When InGa₂Al₃Sb₆ in P3m1 (1 GPa) is calculated with HSE06 hybrid DFT, the calculated smallest direct gap is 0.843 eV. We ran SCAN0 on Cs₂TlCl₃ in Immm (biaxially strained by +0.75% in the (001) plane) and found that its calculated smallest direct gap is 6.078 eV. We ran DFT (PBEsol) on Ba2Ag2SeTeBr2 in P4mm and found that its mean electron mass is 0.33 electron masses. As measured, InSe (phase not stated) has a band gap of 1.32 eV (0 K). When InSe in Pnnm is calculated with HSE06 hybrid DFT, the calculated band gap is 1.58 eV. When LaTi2Ga2 in I4/mmm is calculated with r2SCAN meta-GGA, the energy of formation is -0.47 eV per atom. When AgSb2Sn in P4mm is calculated with DFT (PBEsol), the lowest optical phonon at the zone centre (negative if imaginary) is 31.12 cm⁻¹. Experimentally, unstrained YC2 (I4/mmm) has a band gap of 0 eV (a metal, no gap). When tetragonal YC2 in I4/mmm (+2% biaxial strain in the (001) plane, other dimensions held) is calculated with rSCAN, the calculated band gap is 0.00 eV. We ran r2SCAN meta-GGA on HfTa₂CN₂ in Immm and found that its density of states within about 0.2 eV of the Fermi level is 0.281 states/eV per atom, its Drude plasma energy (mean over directions) is 6.401 eV and its resistivity times mean free path, ρλ (mean over directions) is 10.22 10⁻¹⁶ Ω m².